LDA gives BaSe3 in Pc a computed max. energy gap near E_F of 0.560 eV and a computed energy separation between the highest filled and lowest empty states of 0.560 eV. When BaSe3 (P-421m) is measured, the band gap is 1.6 eV (powder, optical absorption edge).

HSEsol gives the barium strontium zinc fluoride BaSr2ZnF8 in P2/m a computed max. energy gap near E_F of 7.355 eV and a computed energy separation between the highest filled and lowest empty states of 7.355 eV.

HSE06 predicts that Sr_Ca in calcium tungstate in P2/c (1 in 4) has a computed max. energy gap near E_F of 4.936 eV and a computed energy separation between the highest filled and lowest empty states of 4.936 eV.

HSE06 gives the rubidium lanthanum sulfide RbLaS2 in R-3m a computed max. energy gap near E_F of 3.514 eV and a computed energy separation between the highest filled and lowest empty states of 3.514 eV. Measurements on RbLaS2 (R-3m) find an optical gap of 3.84 eV (at room temperature, from photoluminescence excitation spectra, on an Eu-doped single crystal).

LDA gives Zn substituting for Tl in Tl2AlF5 in Cmcm (1 in 8) a computed max. energy gap near E_F of 2.572 eV and a computed energy separation between the highest filled and lowest empty states of 0.573 eV.

v2-sregTM predicts that Ni_Ti in titanium trisulfide in P2_1/m (1 in 8) has a computed max. energy gap near E_F of 0.319 eV and a computed energy separation between the highest filled and lowest empty states of 0.319 eV. In experiments on undoped TiS3 (P21/m), the band gap is 0.9 eV (77 K, photocurrent spectroscopy).

HSE06 predicts that Vac_K^× (site 3 of 3) in rubidium potassium silver antimonide RbK3Ag2Sb2 in Pm (32-atom cell) (remark: doubtful: the moment doesn't fit the electron count, so bands are partly filled on this k-mesh) has a computed max. energy gap near E_F of 1.472 eV, a computed energy separation between the highest filled and lowest empty states of 0.000 eV, a total magnetic moment per cell of 0.752 Bohr magnetons and a largest on-site spin moment of 0.302 Bohr magnetons.

PBEsol gives Sb_S (site 3 of 3) in wurtzite-stannite Cu2HgSiS4 (1 in 16) (remark: doubtful) a computed max. energy gap near E_F of 0.225 eV.

r²SCAN0 gives Be substituting for Si in Lu2Si2O7 in C2/m (1 in 6) a computed max. energy gap near E_F of 3.467 eV, a computed energy separation between the highest filled and lowest empty states of 3.253 eV, a total magnetic moment per cell of 2 Bohr magnetons and a largest on-site spin moment of 0.739 Bohr magnetons. Experimentally, undoped Lu2Si2O7 (C2/m) has an optical gap of 7.15 eV (10 K, exciton peak in synchrotron VUV luminescence excitation).

DD-r²SCANH predicts that S_O (site 2 of 2) in LuGe2TaO8 in I-4 (1 in 16) has a computed max. energy gap near E_F of 4.572 eV and a computed energy separation between the highest filled and lowest empty states of 4.572 eV.

HSE06 predicts that a neutral F vacancy (site 1 of 3) in FrY2F7 in Cmmm (30-atom cell) has a computed max. energy gap near E_F of 6.288 eV, a computed energy separation between the highest filled and lowest empty states of 1.236 eV, a total magnetic moment per cell of 1 Bohr magnetons and a largest on-site spin moment of 0.051 Bohr magnetons.

HISS predicts that monoclinic lanthanum phosphate has a computed max. energy gap near E_F of 8.494 eV and a computed energy separation between the highest filled and lowest empty states of 8.494 eV. As measured, LaPO4 (P21/c) has a band gap of 8.7 eV.

HSE06 gives Y_Sc in a sheet of scandium indium sulfide ScInS3 (1 in 4) a computed max. energy gap near E_F of 3.095 eV and a computed energy separation between the highest filled and lowest empty states of 3.095 eV.

r²SCAN predicts that strontium germanate in Pm-3m has a computed max. energy gap near E_F of 0.951 eV and a computed energy separation between the highest filled and lowest empty states of 0.951 eV. When it is measured, the band gap is 2.7 eV (cubic perovskite).

HSE06+D3(BJ) gives Mg2BrI3 in Pm a computed max. energy gap near E_F of 4.511 eV and a computed energy separation between the highest filled and lowest empty states of 4.511 eV.

N12 predicts that Va_Ag^× in NaAgV2O4F4 in P2/c (48-atom cell) has a computed max. energy gap near E_F of 1.796 eV and a computed energy separation between the highest filled and lowest empty states of 0.068 eV.

LDA predicts that Se_Te (site 1 of 3) in Mo4S5Te3 in Pm (1 in 6) has a computed max. energy gap near E_F of 0.609 eV and a computed energy separation between the highest filled and lowest empty states of 0.609 eV.

PBEsol gives 6H-silicon carbide a computed max. energy gap near E_F of 1.913 eV and a computed energy separation between the highest filled and lowest empty states of 1.913 eV. Measurements on it find a band gap of 3.0 eV (6H, UV-Vis-NIR transmission).

HSE06 gives Te_Zr in zirconium triselenide in P2_1/m (1 in 8) a computed max. energy gap near E_F of 1.121 eV and a computed energy separation between the highest filled and lowest empty states of 1.121 eV. In experiments on undoped ZrSe3 (ZrSe3 type, P21/m), the optical gap is 1.25 eV.

DD-PBE0 predicts that H_O (site 4 of 4) in Ba2ZnSi2O7 in C2/c (1 in 14) has a computed max. energy gap near E_F of 4.109 eV, a computed energy separation between the highest filled and lowest empty states of 2.916 eV, a total magnetic moment per cell of 1 Bohr magnetons and a largest on-site spin moment of 0.109 Bohr magnetons.

r²SCAN+D3(BJ) gives P_S (next to 1 Zn) in zinc indium sulfide Zn2In2S5 in R3m (1 in 20) (remark: doubtful: the moment doesn't fit the electron count, so bands are partly filled on this k-mesh) a computed max. energy gap near E_F of 0.625 eV and a computed energy separation between the highest filled and lowest empty states of 0.000 eV. As measured, undoped Zn2In2S5 (IIIa, R3m) has a band gap of 2.65 eV (77 K, direct, E perpendicular to c, reflection).

PBEsol predicts that Te_Br (3-fold site) in lithium calcium bromide Li2CaBr4 in C2/m (1 in 20) (remark: doubtful: it relaxed to a cell whose proportions differ from the given one's by over 8%) has a computed max. energy gap near E_F of 2.897 eV and a computed energy separation between the highest filled and lowest empty states of 0.520 eV.

r²SCAN0 gives Er substituting for Gd (site 2 of 2) in Gd2O3 in Ia-3 (1 in 16) (remark: doubtful) a computed max. energy gap near E_F of 6.060 eV. As measured, undoped Gd2O3 (Ia-3) has a band gap of 5.3 eV (approximate).

DSH predicts that Vac_Cl^× (site 1 of 2) in lithium silver bismuth chloride LiAg2BiCl6 in R3 (30-atom cell) (remark: doubtful) has a computed max. energy gap near E_F of 2.065 eV.